{"formula": "3C-SiC", "sg": "F-43m", "case": "Na on C's site", "xc": "DD-RSH-CAM", "remark": "this charge state isn't settled", "nearest-neighbour Na–Si distance, charge state 0 [Å]": 2.35, "off-centre displacement of the Na atom at charge 0 [Å]": 0.95}
{"formula": "pristine Co(0001)", "case": "F atom (in F4S; bonded to S; F-S 1.55 Å; one of 2 alike) of reacted SF6 (split into F4S (on Co) and 2 × F (on Co)), coverage 1.19 per nm²", "xc": "r²SCAN ΔSCF on r²SCAN+rVV10 geometries", "remark": "its lab check passed, but had no case like this; other products may be lower; a charge-transfer final state, so the main line may lie higher", "F 1s binding energy (referenced to the Fermi level, calibrated to one measured line) [eV]": 687.24}
{"formula": "amorphous InGaZnO4 of low density (5.24 g/cm³)", "case": "Ga atom (bonded to 4 O at 1.82 to 1.90 Å), defect-free, quenched sample 4", "xc": "r²SCAN with semicore states", "remark": "such values missed their lab check; a learned potential made the glass; the sign means little, as η is near 1", "C_Q (e²qQ/h) of ⁷¹Ga [MHz]": -10.7}
{"formula": "M-phase (P21/c) ZrO₂ (-111) film with 10 layers of metal ions and vacuum on both sides", "case": "bare", "xc": "r²SCAN+rVV10", "remark": "not checked against measurements", "average surface M–O_2c bond length [Å]": 1.98, "average Bader charge on surface O atoms bonded to 2 cations [e]": -1.21, "average surface M–O_3c bond length [Å]": 2.15, "average Bader charge on surface O atoms bonded to 3 cations [e]": -1.34, "average surface M–O_4c bond length [Å]": 2.20, "average Bader charge on surface O atoms bonded to 4 cations [e]": -1.36}
{"formula": "short-circuited metal-ferroelectric-metal capacitor of P4mm PbTiO₃(001) with SrO-terminated SrIrO₃(001) as the metal", "case": "17 cation planes thick, ending in TiO2, cubic perovskite SrIrO3 strained to fit the film, abrupt single-domain model", "xc": "r²SCAN+rVV10", "remark": "not checked against measurements", "mid-film strain along the film normal, referenced to bulk with identical in-plane lattice constants [%]": -3.5, "bulk-averaged out-of-plane polar cation–anion offset Δz_bulk [Å]": 0.41}
{"formula": "interstitial O in amorphous In-Ga-Zn-O with an In:Ga:Zn atomic ratio of 3:2:1", "case": "at a site where it rests at charge 0 as a peroxide ion, with O bonded to In at 2.13 Å, In at 2.27 Å, and O bonded to In at 2.23 Å, In at 2.25 Å, In at 2.34 Å", "xc": "r²SCAN", "remark": "a learned potential made the glass; not checked against measurements, and a related check on crystals missed; a single hole may be bound too weakly; one site in one model", "charge-state transition level (0/-) under the CBM [eV]": 0.73, "charge-state transition level (-/2-) under the CBM [eV]": 0.94, "charge-state transition level (0/-) referenced to the VBM [eV]": 0.63, "charge-state transition level (-/2-) referenced to the VBM [eV]": 0.43}
{"formula": "OH-terminated m-HfO₂(-111) (terminal OH: 2.3 nm⁻², bridging OH: 2.3 nm⁻²)", "case": "surface Hf atom (bonded to 6 O, and to Cl of the adsorbate; 1.6 Å below the adsorbate-free surface's top heavy atom; one of 3 alike) beside intact adsorbed ZrCl4, coverage 0.76 per nm²", "xc": "r²SCAN+rVV10", "remark": "at best metastable, as a reacted form is lower; a bond of the surface opens", "d_min(Hf–O) [Å]": 2.05, "largest bond length d(Hf–O) [Å]": 2.27, "Hf(surface)-Cl(adsorbate) bond distance [Å]": 2.60}
{"formula": "BaNi2P2", "sg": "I4/mmm", "xc": "r²SCAN", "cell length a [Å]": 3.905, "cell parameter along the c axis [Å]": 12.038, "observed": "a = 3.947, c = 11.82 Å"}
{"formula": "Al(CH₃)Br* dissociation to AlBr* + CH₃* on Al₃Ti(110)-Al", "xc": "rev-vdW-DF2", "Al-C bond length in the transition state (breaking bond) [Å]": 2.57, "magnitude of the TS imaginary frequency with the slab atoms held fixed [cm⁻¹]": 76, "Bader charge on the adsorbate in the transition state (net) [e]": -0.86, "zero-point energy correction to the forward activation energy [eV]": -0.01}
{"formula": "cubic Sc₂O₃", "sg": "Ia-3, No. 206", "case": "H interstitial, in its lowest form at each charge", "xc": "r²SCAN", "remark": "not checked against measurements", "minimum principal component of the elastic dipole tensor, charge state +1, Fermi level at the valence band maximum (positive for expansion) [eV]": 0.9, "second-largest principal value of the elastic dipole tensor Pij at q = +1 with the Fermi level at the valence band edge (positive sign for expansion) [eV]": 2.8, "highest elastic dipole principal value for the defect with charge +1, Fermi level at the top of the valence band (expansion positive) [eV]": 5.0}
{"formula": "bond cleavage in CH₃CH₂OH* yielding CH₃CH₂O* and H* on the (0001) facet of Ru after preadsorption of 1.9 C5H4Et per nm²", "case": "1.59 nm² cell", "xc": "optB88-vdW//rev-vdW-DF2", "remark": "the same calculation in rev-vdW-DF2 missed its lab check on clean surfaces' barriers; any barrier to entering the layer is left out", "TS energy vs. gas-phase reactant [eV]": -0.13}
{"formula": "bare Cu(111)", "case": "reaction MoO2Cl2 → MoO2Cl* + Cl*, 0.88 nm² cell, gas at 10 Pa", "xc": "transition-state theory on r²SCAN+rVV10", "remark": "this method missed its lab check on sticking probabilities", "Arrhenius parameter Ea for the rate constant from the adsorbed state at 250 °C [eV]": 0.08, "log10 of the attempt frequency for reaction from the adsorbed state in s⁻¹ at 250 °C": 12.2, "log10 of the surface reaction rate constant relative to the adsorbed state, k in s⁻¹, T = 250 °C": 11.4, "lg(k_rev/s⁻¹), T = 250 °C": 7.2, "log10 of the site-normalized forward reaction rate in s⁻¹ at 250 °C, treating the reaction as irreversible": 4.2}